DFT results

LDA run on Al2SbAs (P-4m2) finished: lowest zone-centre optic mode frequency (negative when imaginary) = 75.78 cm^-1
HSE06@PBE run on Bi3SbTe6, sheet finished: IP = 5.53 eV
PBEsol run on Pt₂NiRu (P4/mmm) finished: density = 16.88 g/cm^3, average distance from each atom to its closest neighbor = 2.669 Å, lattice constant a = 3.774 Å, unit-cell parameter c = 3.797 Å, average distance from the Pt site to its 12 nearest neighbors = 2.674 Å
PBE run on CuAu-ordered GaInP₂ (remark: without LO-TO splitting) finished: highest optical phonon frequency at Γ = 326 cm^-1; vs expt.: GaInP2 (alloy, F-43m): highest zone-centre phonon = 372 cm⁻¹ (infrared transmission)
RPBE run on Ga₂InScO₆ (R3), -0.75% (0001) biaxial strain finished: calculated bandgap = 2.84 eV
Tersoff (force field) run on SC16 gallium arsenide (Pa3̄), under 6 GPa finished: cell volume per atom = 19.2 Å³ per atom; vs expt.: GaAs (F-43m) at ambient pressure: volume = 22.59 Å³/atom (diffraction)
HSE06@PBE run on HgZnPI (Pmm2), -2% biaxial strain in the (001) plane finished: calculated bandgap = 2.01 eV
r2SCAN run on Co (Fm-3m) finished: near-Fermi-level density of states (DOS, window half-width ≈ 0.2 eV) = 0.659 states/eV per atom, average v_F = 5.407 10⁵ m/s, spin polarization around the Fermi energy = -61.27 %, G_VRH = 111.2 GPa, E_VRH = 285.1 GPa, C11 = 295.1 GPa; vs expt.: Young's modulus = 199.7 GPa (β (fcc), 298 K), C11 = 225 GPa (298 K); Co (P63/mmc): shear modulus = 76.532 GPa
PBEsol run on Ga3AlAs4 (Pmm2), -2% biaxial strain in the (100) plane finished: cell volume per atom = 22.1 Å³ per atom
PET-OMat-S (machine-learned potential) run on B2SbP (P-4m2) finished: G_VRH = 100.8 GPa, E_VRH = 235.6 GPa, C11 = 259.3 GPa, C12 = 31.93 GPa, C13 = 66.36 GPa, C33 = 220.4 GPa
r²SCAN+SOC run on Cs₃Bi (cesium bismuthide) (Fm3̄m), under 2 GPa finished: bulk modulus = 19 GPa
PBE run on ReV₂NbZr₂ (C2/m) finished: near-Fermi-level density of states (DOS, window half-width ≈ 0.2 eV) = 1.121 states/eV per atom
RPBE run on VZn₂Ge₂ (Imm2) finished: calculated bandgap = 0.00 eV
PBE run on Na₃PS₂Se₂ (P2₁) finished: directional harmonic mean hole mass ⟨1/m_h*⟩⁻¹ = 0.849 m_e
PBEsol run on RuPdSi (P6̄2m), lattice fixed to that of PdNiSi finished: magnetic moment per atom = 0.03 μB/atom
LDA run on Ni₂Co₂SiGe (P3m1) finished: near-Fermi-level density of states (DOS, window half-width ≈ 0.2 eV) = 0.749 states/eV per atom, maximum atom-resolved spin moment = 0.000 μ_B, spin polarization around the Fermi energy = -8.66 %
r2SCAN run on ZrS2, sheet, +4.8% uniaxial strain in its plane, at right angles to a shortest lattice vector finished: lowest zone-centre optic mode frequency (negative when imaginary) = 133.2 cm^-1
PBEsol run on AgCoTe₄ (P2₁/c) finished: heat of formation = -0.14 eV per atom
PBE run on Li2ZrMoO6 (R3), at 2.5 GPa (remark: doubtful) finished: electron effective mass = 1.51 m_e
WC run on Ni₃Pt₂PdSi₆ (P4mm) finished: near-Fermi-level density of states (DOS, window half-width ≈ 0.4 eV) = 0.269 states/eV per atom
PET-OMat-S+D3(BJ) (machine-learned potential) run on SbAlSe2Te, sheet, on the lattice of SbScSe2Te (remark: without LO-TO splitting) finished: highest optical phonon frequency at Γ = 298 cm^-1
PBE+D3(BJ) run on SnPtS4 (C2/m), +1.5% biaxial strain in the (001) plane finished: lowest zone-centre optic mode frequency (negative when imaginary) = 94.70 cm^-1
PBE run on SnPbF₂Br₂ (P4mm), lattice fixed to that of PbSnF₂Cl₂ finished: directional harmonic mean hole mass ⟨1/m_h*⟩⁻¹ = 1.345 m_e
EAM (force field) run on Mo₅Ta₃ (Pmmm) finished: G_VRH = 99.85 GPa, E_VRH = 262.9 GPa, VRH Poisson's ratio = 0.317, polycrystalline P-wave velocity = 5.358 km s⁻¹, polycrystalline transverse sound velocity = 2.775 km s⁻¹, Debye temperature derived from elastic moduli = 364.2 K
PET-OMat-S (machine-learned potential) run on FeMnSb (P6̄2m) finished: G_VRH = 18.95 GPa, E_VRH = 53.44 GPa, C11 = 123.3 GPa, C12 = 98.03 GPa, C13 = 89.43 GPa, C33 = 102.6 GPa
PET-OMat-S (machine-learned potential) run on Ti2NbN3 (P-3m1) finished: cell volume per atom = 10.1 Å³ per atom
PBEsol run on Al₄P₂AsSb (Pmm2), -1.5% uniaxial strain parallel to [001] finished: calculated bandgap = 0.52 eV
PBEsol run on CuPt-ordered In₂PAs finished: density = 5.230 g/cm^3, average distance from each atom to its closest neighbor = 2.566 Å, lattice constant a = 4.223 Å, unit-cell parameter c = 20.70 Å, smallest separation between any indium atom and another atom = 2.545 Å
PBE run on TiO2 (Fd-3m) finished: cell volume per atom = 24.7 Å³ per atom; vs expt.: TiO2 (P42/mnm): volume = 10.39 Å³/atom (300 K, diffraction)
PBE run on NbTaLu₂O₈ (C2) finished: cell volume per atom = 12.2 Å³ per atom
AM05 run on NiCo₂Fe₃ (P4/mmm), -1.2% (001) biaxial strain finished: calculated bandgap = 0.00 eV
PBE run on Li2AuAlN2 (Pmn21) finished: calculated bandgap = 0.00 eV